DFT results

| compound | symmetry | case | observed | functional | remark | result |
|---|---|---|---|---|---|---|
| Au | - | slab model of the (111) surface, approximately 12 Å thick, with Ag on the outermost Au sites | - | BLYP | - | density of states within about 0.2 eV of the Fermi level 0.303 states/eV per atom |
| Pt<sub>4</sub>InSb (platinum indium antimonide) | C2/m | (010) facet, 4.0 Å thick | - | RPBE | - | density of states within about 0.2 eV of the Fermi level 0.516 states/eV per atom |
| TaNbAl6 | C2/m | (010) surface, 7.7 Å film | - | r²SCAN | - | density of states within about 0.2 eV of the Fermi level 0.521 states/eV per atom |
| HfTiNbN3 | Imm2 | - | - | PBEsol | - | density of states within about 0.2 eV of the Fermi level 0.370 states/eV per atom |
| CuSnO<sub>2</sub> (copper tin oxide) | P4mm | - | - | r²SCAN | - | density of states within about 0.2 eV of the Fermi level 0.268 states/eV per atom; mean Fermi velocity 4.677 10⁵ m/s |
| NiMg intermetallic | Pm-3m | (110) facet, 6.4 Å thick | - | PBE | - | density of states within about 0.2 eV of the Fermi level 0.515 states/eV per atom |
| ordered PdGe<sub>0.5</sub>Si<sub>0.5</sub> | Pmma | - | - | PBEsol | - | density of states within about 0.2 eV of the Fermi level 0.243 states/eV per atom |
| L10 NiFe | - | (110) facet, 7.1 Å thick | - | PBEsol | - | density of states within about 0.2 eV of the Fermi level 1.104 states/eV per atom; spin polarisation near the Fermi level -70.35 %; largest spin moment on one atom 2.973 μB |
| ZrP<sub>2</sub> (zirconium phosphide) | Pnma | (010) facet, 7.0 Å thick | - | LDA | - | density of states within about 0.2 eV of the Fermi level 0.308 states/eV per atom |
| ordered TaAs<sub>0.5</sub>P<sub>0.5</sub> | - | slab model of the (010) surface, ~8 Å thick ({100} of the parent tetragonal lattice) | - | PW91 | - | density of states within about 0.2 eV of the Fermi level 0.630 states/eV per atom |
| HfZrN2 | P4/mmm | (110) surface, 4.6 Å film | - | PBE | - | density of states within about 0.2 eV of the Fermi level 0.511 states/eV per atom |
| rock-salt GdN | - | - | GdN (Fm-3m): ordered moment = 7 μB (film, 79.4 nm, for Gd, SQUID saturation magnetisation) | PBEsol | - | density of states within about 0.2 eV of the Fermi level 0.069 states/eV per atom; spin polarisation near the Fermi level 61.25 %; largest spin moment on one atom 6.909 μB |
| rock-salt ScN | Fm-3m | (110) facet, 7.9 Å thick | - | LDA | - | density of states within about 0.2 eV of the Fermi level 0.139 states/eV per atom |
| Ga-I | - | (010) facet, 15.6 Å thick | - | r²SCAN | doubtful | density of states within about 0.2 eV of the Fermi level 0.496 states/eV per atom |
| Co<sub>2</sub>C (cobalt carbide) | Pnnm | - | - | r²SCAN | - | density of states within about 0.2 eV of the Fermi level 0.882 states/eV per atom |
| RhRu<sub>2</sub> intermetallic | P-3m1 | - | - | PBE | - | density of states within about 0.2 eV of the Fermi level 1.061 states/eV per atom; mean Fermi velocity 5.181 10⁵ m/s |